Calculated properties

Compound	Space group	Method	Result	experiment
orthorhombic NaLiTe	Pnma, No. 62	HSE06	volume 24.4 Å³/atom	volume = 25.07 Å³/atom (diffraction)
orthorhombic Zr3Ni4Ge2Si2	Immm, No. 71	HSE06	density of states within about 0.4 eV of the Fermi level 0.270 states/eV per atom	-